Benchmark for KPb2P5O15 (Pc)

Volume: calculated: r²SCAN 14.02 Å³/atom | lab: 14.07 Å³/atom (296 K, diffraction)